1. half-Heusler ZrCoAs, ε$_{biax}$ = -1.2% in the (001) plane: SCAN0 calculated minimum vertical band gap 3.787 eV, total energy per atom referenced to zero strain 5.685 meV atom⁻¹, mean biaxial stress (tension positive) -4.553 GPa
2. AgInSe2 (Pmn21): MS0 density of electronic states g(E) within roughly 0.4 eV on either side of the Fermi level 0.074 states/eV per atom
3. Ti$_{4}$RuPd (P4/mmm): PET-MAD-S 1.6 (machine-learned potential) (remark: without LO-TO splitting) highest optical phonon frequency at Γ 317 cm⁻¹
4. La$_{2}$Ge$_{2}$Te (R$\bar{3}$m): PET-OMat-S (machine-learned potential) (remark: without LO-TO splitting) highest optical phonon frequency at Γ 175 cm⁻¹
5. Au, under uniaxial strain of -0.75% in the [111] direction: EAM (force field) average volume per atom 17 A^3/atom; vs lab value: unstrained Au (Fm-3m): volume 16.96 Å³/atom (diffraction)
6. Ag$_{2}$HgSnS$_{2}$TeSe (P1): HSE06 calculated minimum vertical band gap 0.591 eV
7. AuGaS$_{2}$ (R$\bar{3}$m): PBEsol formation energy from the elements -0.4 eV atom⁻¹
8. In$_{3}$GaSe$_{2}$S$_{2}$ (R3m), ε$_{biax}$ = +2% in the (0001) plane: rev-vdW-DF2 calculated electronic band gap 0.2 eV
9. W$_{3}$Mo$_{3}$Al$_{2}$C$_{4}$ (P3m1): PET-MAD-S 1.6 (machine-learned potential) (remark: without LO-TO splitting) highest optical phonon frequency at Γ 626 cm⁻¹
10. Sc$_{6}$Lu$_{2}$InS$_{3}$ (C2/m): r²SCAN density of electronic states g(E) within roughly 0.4 eV on either side of the Fermi level 0.952 states/eV per atom
11. LuLaN2 (R-3m): SevenNet-l3i5 (machine-learned potential) formation energy from the elements -1.6 eV atom⁻¹
12. Ti$_{2}$TaNbC$_{4}$ (P4mm): PET-MAD-S 1.6 (machine-learned potential) formation energy from the elements -0.9 eV atom⁻¹